Calculated properties

Within r²SCAN, chalcopyrite CuGaTe2 (I-42d) is found to have a Debye sound velocity of 2.41 km s⁻¹, a max. P-wave velocity V$_{P}$ over all directions of 4.22 km s⁻¹, a min. single-crystal sound speed (all directions) of 1.76 km s⁻¹, a polycrystalline acoustic impedance of 23.3 MRayl and a Cahill's glass limit of the phonon thermal conductivity at room temperature of 0.49 W m⁻¹ K⁻¹. As measured, CuGaTe2 (I-42d) has a mean speed of sound of 2.312 km/s (Debye average of the speeds of sound).

Within r²SCAN, melilite-type Ba$_{2}$MgGe$_{2}$O$_{7}$ (gap: HSE06, wavelength: 589, thickness: 500) is found to have a calculated Kane energy at the minimum direct band gap of 0.27 eV.

Within perturbation theory (r2SCAN), tetragonal Ca$_{3}$BN$_{3}$ (P4/mmm, No. 123) is found to have an AMSET input high-frequency relative permittivity of 4.9.

tetragonal Ag$_{2}$CdSnTe$_{4}$ (I$\bar{4}$, No. 82) was studied in HSE, where its atomic volume equals 34.2 Å^3/atom.

Within G0W0 from r2SCAN, before the exciton, NaMgSb (P4/nmm) is found to have a one-shot GW bandgap before subtracting the exciton binding energy of 2.13 eV.

Within HSE, tetragonal Mg$_{4}$CdTe$_{5}$ (I$\bar{4}$, No. 82) is found to have a calculated energy gap of 2.89 eV.

The (110) surface of Hf2Pd (I4/mmm) was studied in r²SCAN, where its E$_{surf}$ equals 1.97 J/m^2.

Within GGA-PBEsol, tetragonal CaCo$_{2}$Si$_{2}$ (I4/mmm, No. 139) is found to have an e-ph-limited resistivity at room temperature, minimised over current direction of 8.66 micro-ohm cm, a ρ$_{max}$/ρ$_{min}$ over crystal directions of 1.63, a Ziman resistivity ρ$_{e}$-ph at T = 77 K of 1.11 micro-ohm cm, a phonon-limited TCR at room temperature of 0.404 % per K, a τ$_{Drude}$(300 K) of 25.1 fs and a ħω_p (PBEsol) of 4.09 eV.

orthorhombic Sc$_{3}$SeS$_{2}$ (Immm, No. 71) was studied in r²SCAN, where its ΔH$_{f}$ equals -2.00 eV atom⁻¹.

monoclinic Li2SnO3 (C2/c) was studied in r2SCANh, of the electrons alone, at long wavelengths, where its optical anisotropy Δn equals 0.108 and its index of refraction (n) equals 1.817.

β-Ga$_{2}$Se$_{3}$ (Cc, No. 9) was studied in r2SCAN+rVV10, where its atomic volume equals 24.6 Å^3/atom. Experimentally, it has a volume of 24.56 Å³/atom (diffraction).

Within r2SCAN+rVV10, a tetragonal ScAsS(0 0 1) slab (P4/nmm, No. 129) is found to have a valence band maximum below the vacuum level of 5.70 eV.